Computed values

Formula & Symmetry & System & experiment & Method & Calculated direct band gap [eV] \\
\hline
(001) La2CdSnO6 surface & P2_1/c, No. 14 & slab thickness = 6.0 Å & - & PBE & 2.267 \\
yellow thallium(I) iodide & - & sheet, 3L & bulk TlI (Cmcm): band gap = 2.87 eV (single crystal, 2 K, polarised reflectance) & HSE06@PBE & 2.757 \\
2H-tungsten disulfide & - & sheet, 4L & bulk WS2 (P63/mmc): smallest direct gap = 1.98 eV (300 K, A exciton transition energy, exciton binding not added) & LDA & 1.760 \\
AlN & - & (0001) film, about 15 Å thick, with Sc for the outermost Al & - & PBE & 2.220 \\